DFT results

Crystal & Symmetry & experimental value & Method & Formation energy per atom [eV atom⁻¹] \\
\hline
RbNiP & P2$_1$/m, No. 11 & - & r²SCAN+rVV10 & -0.48 \\
delta-Er2S3 & P21/m & - & PBE0 & -2.31 \\
Ca$_8$AuZn$_2$ & C2/m, No. 12 & - & r²SCAN & -0.24 \\
antimony selenoiodide (SbSeI) & Pnma, No. 62 & formation enthalpy -0.2671 eV/atom (powder, 298 K, electromotive force) & revTPSS & -0.35 \\
monoclinic La₆RuCl₁₁ & C2/m & - & r²SCAN+rVV10 & -2.44 \\
Sm$_2$Tl & Pmmn, No. 59 & - & r²SCAN & -0.40 \\
Tl$_2$MgPaSe$_4$ & P2/m, No. 10 & - & r²SCAN+rVV10 & -1.15 \\
A15 trivanadium silicide & - & formation enthalpy -186 kJ/mol & PBE0 & -0.55 \\
C15 RbBi$_2$ & - & - & HSE06, corrected for spin-orbit coupling & -0.33 \\
BaBi(PO$_4$)$_2$ & P$\bar{3}$, No. 147 & - & r²SCAN & -2.34 \\
Ca$_6$N$_3$H$_2$ & C2/m, No. 12 & - & r²SCAN & -0.92 \\
AlB2-type VB2 & P6/mmm & formation enthalpy -212 kJ/mol, or -0.733 eV per atom (at 298 K, by solute-solvent drop calorimetry) & revTPSS & -0.81 \\
BiP4O12 & C2/c & - & r²SCAN & -2.04 \\
YNb6Cl18 & R-3 & - & r²SCAN+rVV10 & -1.80 \\
tetragonal TiRh & - & TiRh (phase not stated): formation enthalpy -143 kJ/mol (calorimetry at 1400 K, high-temperature mixing calorimetry) & r²SCAN0 & -0.96 \\
CaAg$_2$NpBr$_8$ & P2/m, No. 10 & - & r²SCAN+rVV10 & -1.37 \\
Ba$_4$PS$_2$ & Cmcm, No. 63 & - & r²SCAN+rVV10 & -1.79 \\
B2 HoMg & - & - & r²SCAN & -0.08 \\
Ba$_4$RhPd & C2/c, No. 15 & - & r²SCAN+rVV10 & -0.28 \\
TiNiSb & F-43m & - & revTPSS & -0.52 \\
B1 niobium carbide & - & formation enthalpy -138.9 kJ/mol (298 K) & B3LYP & -0.57 \\
BiSbPo3 & R3m & - & r²SCAN+rVV10 & -0.10 \\
CdSb-type zinc monoantimonide & - & formation enthalpy -4.552 kcal/mol, or -0.0987 eV/atom (298 K) & vdW-DF3-opt2 & -0.02 \\
BaLa$_2$Pt & R3m, No. 160 & - & r²SCAN & -0.63 \\
CaAg$_2$F$_6$ & P$\bar{1}$, No. 2 & - & r²SCAN+rVV10 & -2.28 \\
Sm$_8$CoGa$_3$ & P6$_3$mc, No. 186 & - & r²SCAN & -0.41 \\
La$_5$GaGe$_2$ & I4/mcm, No. 140 & - & r²SCAN & -0.72 \\
Cs$_2$Hg$_2$NiBr$_8$ & C2/m, No. 12 & - & r²SCAN+U+rVV10 & -1.02 \\
La$_2$Sc$_2$Si$_2$N & I4/mmm, No. 139 & - & r²SCAN & -1.21 \\
CsNpCl6 & P-1 & - & r²SCAN+rVV10 & -2.07 \\
CrAs$_2$F & P$\bar{1}$, No. 2 & - & r²SCAN & -0.99 \\
CeSm$_4$N$_5$ & I4/m, No. 87 & - & r²SCAN & -1.75 \\